Simulation summary

Formula, Symmetry, Case, Method, Remark, Maximum local spin moment [Bohr magnetons], experiment
InSbNi2O6, R3, +1% (0001) biaxial strain, PW91+U, -, 1.720, "unstrained InSbNi2O6 (trigonal corundum-related Ni3TeO6 type, R3): ordered moment 1.89 μB (for Ni, 1.7 K, neutron powder diffraction)"
gamma-NaFeO2, -, starting from the P41212 structure, optB86b-vdW, not the ground state, 3.927, "NaFeO2 (β, Pna21): ordered moment 4.2 μB (for Fe, 290 K)"
Mn8CoNiO10, P1, -, PBE+U, -, 4.570, -
LaBiFe2O6, R3, +1% biaxial strain in the (0001) plane, LDA, -, 3.870, -
LiSrTiH6, F-43m, -, r²SCAN, -, 0.763, -
CrNb3S6, P6322, spins alternating (0001) planes, GGA-PBE, -, 2.923, -
LiMn2O2F3, Cmcm, -, PBE+U, -, 3.850, -
LiYCr3O8, P3m1, -, r²SCAN, -, 2.190, -
Na3Mn2O4, Fddd, -, PBE+U, -, 4.250, -
HfVN2, P4/mmm, spins ferromagnetic, HSE, -, 1.868, -
GdYN2, P-6m2, -, revPBE, -, 6.894, -
AgCoBiO4, R-3, -, PBE+U, -, 2.640, -